Simulation summary

- Cu<sub>4</sub>Sc<sub>3</sub>Ge<sub>4</sub> [Immm, No. 71]: r2SCAN meta-GGA E<sub>f</sub> -0.6 eV per atom
- Au<sub>2</sub>PdY [Pmmn, No. 59], (010) face, 2 Au termination above YPd: r2SCAN meta-GGA vacuum work function 5.0 eV
- La3Mn2Sb3O14 [R-3m], (10-14) surface, ending in half a plane of O over 2 O and LaMn2Sb, from the bulk band edges: HSE06 hybrid DFT valence band maximum below the vacuum level 5.5 eV
- AgK<sub>2</sub>As<sub>3</sub>Se<sub>6</sub> [P2<sub>1</sub>/c, No. 14], substitutional tin on the arsenic site (SnAs), 4e site at (0.39, 0.17, 0.51), most favorable growth conditions for the defect: r²SCAN+rVV10 with HSE06 band edges defect formation enthalpy with the Fermi energy at midgap 0.57 eV
- hexagonal MnSb, (10-12) face, Sb termination above 2 Mn: r2SCAN meta-GGA vertical relaxation of surface antimony (negative towards the centre of the slab) 0.06 Å
- Ag<sub>2</sub>SiS<sub>3</sub> [P2<sub>1</sub>/c, No. 14], (001) face, half a plane of Ag termination above 2 S, Ag, S, 2 Si, S, Ag, 2 S and 2 Ag, from the bulk band edges: HSE06 hybrid DFT valence band maximum below the vacuum level 6.1 eV
- Mg3SeS2 [Immm], interstitial Mg: HSE06 hybrid DFT (remark: further charges may be stable) (+2/+1) thermodynamic transition level above the valence band edge 2.91 eV, (+2/+1) thermodynamic transition level below the conduction band edge 0.32 eV
- ZnS, Ca<sub>i</sub> migration, zinc-blende, q=+2: HSE06 hybrid DFT (remark: this method missed its lab check) E<sub>mig</sub> for diffusion in three dimensions 0.79 eV
- GaAgSeS [I2<sub>1</sub>2<sub>1</sub>2<sub>1</sub>, No. 24], (110) face, S termination above AgGa, from the bulk band edges: r2SCAN meta-GGA CBM depth below vacuum 4.7 eV
- hexagonal La<sub>2</sub>O<sub>3</sub> [P-3m1, No. 164], defect pair of substitutional zirconium on the lanthanum site and a lanthanum vacancy (ZrLa–VLa): PBE0 binding energy (Zr<sub>La</sub> (q = +1) + V<sub>La</sub> (q = -3) -> (Zr<sub>La</sub>–V<sub>La</sub>) (q = -2), energy cost of separating the pair) 0.69 eV
- beta-Ga2O3 [C2/m], N on O's site next to a vacancy of O: HSE06 hybrid DFT (+3/+2) thermodynamic transition level above the valence band edge 1.03 eV, (+3/+2) thermodynamic transition level below the conduction band edge 3.16 eV, (+2/+1) thermodynamic transition level above the valence band edge 1.42 eV, (+2/+1) thermodynamic transition level below the conduction band edge 2.76 eV, (+1/−1) thermodynamic transition level above the valence band edge 3.20 eV, (+1/−1) thermodynamic transition level below the conduction band edge 0.98 eV
- Ru<sub>2</sub>Y<sub>2</sub>Si<sub>2</sub>C [C2/m, No. 12], (100) face, C termination above Y: r2SCAN meta-GGA vacuum work function 3.2 eV
- Mg<sub>2</sub>Si<sub>2</sub>As<sub>3</sub>P [C2, No. 5], (110) face, half a plane of As termination above Mg, from the bulk band edges: HSE06 hybrid DFT CBM depth below vacuum 3.3 eV
- Y2AlCrO6 [P21/c]: r²SCAN+U d<sub>NN</sub>(Al–O) 1.90 Å, d<sub>NN</sub>(Cr–O) 1.98 Å, d<sub>NN</sub>(Y–O) 2.24 Å
- YPS [Pnma, No. 62], (001) face, S termination above S and Y: r2SCAN meta-GGA tensile surface stress τ averaged over in-plane directions 2.9 N/m
- Ge<sub>2</sub>As<sub>2</sub>Te<sub>5</sub> [P-3m1, No. 164], (0001) face, Te termination above As, from the bulk band edges: r²SCAN+rVV10 CBM depth below vacuum 4.3 eV
- Al1.958Dy0.042O3 [R-3c], random alloy: HSE06 hybrid DFT (remark: 4f levels left out) computed bandgap 7.9 eV
- NiPt0.75Fe0.25 [P4/mmm], random alloy: r2SCAN meta-GGA enthalpy of mixing -29.0 meV atom⁻¹, regular-solution interaction parameter -0.309 eV per shared site, total spin moment per atom 0.94 μ_B/atom, ρ 14.29 g/cc, relative volume deviation from Vegard's law 0.9 %
- ZnBi<sub>2</sub>F<sub>12</sub> [P-1, No. 2], (001) face, F termination above F and F, from the bulk band edges: r²SCAN+rVV10 valence band maximum below the vacuum level 10.9 eV
- PdHgBr<sub>4</sub> [P2<sub>1</sub>/c, No. 14]: r²SCAN+rVV10 1L electron affinity 5.12 eV, out-of-plane distance between a layer's outermost nuclei 3.18 Å, layer-to-layer distance in the crystal 6.04 Å, shortest interlayer contact 3.68 Å
- P<sub>4</sub>ON<sub>6</sub> [Pnnm, No. 58], oxygen vacancy (VO): r²SCAN with HSE06 band edges (remark: further charges may be stable) (+2/0) thermodynamic transition level above the valence band edge 1.26 eV, (+2/0) thermodynamic transition level below the conduction band edge 4.76 eV, (0/−1) thermodynamic transition level above the valence band edge 4.09 eV, (0/−1) thermodynamic transition level below the conduction band edge 1.93 eV, (−1/−2) thermodynamic transition level above the valence band edge 4.45 eV, (−1/−2) thermodynamic transition level below the conduction band edge 1.57 eV
- MgMoO4·H2O [P-1], Mn on Mg's site, in the growth that favours it most: r²SCAN with HSE06 band edges formation energy (charge +2, Fermi level at VBM) -4.30 eV, formation energy (charge +1, Fermi level at VBM) -2.56 eV, formation energy (charge 0, Fermi level at VBM) 0.05 eV, formation energy (charge -1, Fermi level at VBM) 5.93 eV
- monoclinic Mn<sub>7</sub>LaO<sub>12</sub>: r²SCAN+U magnetic moment 1.4 μ_B/atom; vs measured: net moment = 0.2 μB/atom (a remanent moment, at a low temperature, by magnetisation measurements, on a polycrystal)
- Ge, Li<sub>i</sub> migration, diamond-cubic, q=+1: RPA+ on r²SCAN's orbitals E<sub>mig</sub> for diffusion in three dimensions 0.47 eV
- CuAu-ordered GaAlN2 [P-4m2], (001) surface, ending in half a plane of Ga over N: r2SCAN meta-GGA vertical relaxation of surface gallium (negative towards the centre of the slab) -0.51 Å
- WCa<sub>3</sub>O<sub>6</sub> [R-3, No. 148], tungsten antisite on the calcium site (WCa): r²SCAN with HSE06 band edges (remark: further charges may be stable) number of unpaired electrons in the +4 charge state 0.00, number of unpaired electrons in the +3 charge state 1, number of unpaired electrons in the +2 charge state 2, number of unpaired electrons in the +1 charge state 3, number of unpaired electrons in the 0 charge state 2, number of unpaired electrons in the -2 charge state 0.00
- Co5Ni [P-62m], (10-11) surface, ending in half a plane of Co over Co, Co and Ni: r2SCAN meta-GGA tensile surface stress τ averaged over in-plane directions 1.4 N/m
- monoclinic HfO<sub>2</sub> [P2<sub>1</sub>/c, No. 14], defect pair of substitutional tungsten on the hafnium site and a hafnium vacancy (WHf–VHf): HSE06 hybrid DFT (remark: the host may rearrange around W_Hf–v_Hf(0); W_Hf–v_Hf can rearrange into a lower defect; the host may rearrange around v_Hf(0)) binding energy (neutral pair from neutral constituents, energy cost of separating the pair) 3.39 eV
- ZnCN<sub>2</sub> [I-42d, No. 122], substitutional chromium on the zinc site (CrZn): r²SCAN with HSE06 band edges number of unpaired electrons in the +2 charge state 2, number of unpaired electrons in the +1 charge state 3, number of unpaired electrons in the 0 charge state 4, number of unpaired electrons in the -1 charge state 5, number of unpaired electrons in the -2 charge state 4
- stannite-type SnCdCu<sub>2</sub>Se<sub>4</sub>, cadmium vacancy (VCd), at the chemical potential limit most favorable to the defect: r²SCAN with HSE06 band edges (remark: further charges may be stable) formation energy (charge 0, Fermi level at VBM) 1.67 eV, formation energy (charge -1, Fermi level at VBM) 1.71 eV, formation energy (charge -2, Fermi level at VBM) 1.85 eV
- Zr6CoAs2 [P-62m], (11-20) surface, ending in Zr over 2 Zr: r2SCAN meta-GGA vacuum work function 3.8 eV
- ScS0.733P0.267 [Fm-3m], random alloy: r2SCAN meta-GGA enthalpy of mixing -40.3 meV atom⁻¹, regular-solution interaction parameter -0.412 eV per shared site, ρ 3.54 g/cc, relative volume deviation from Vegard's law 0.2 %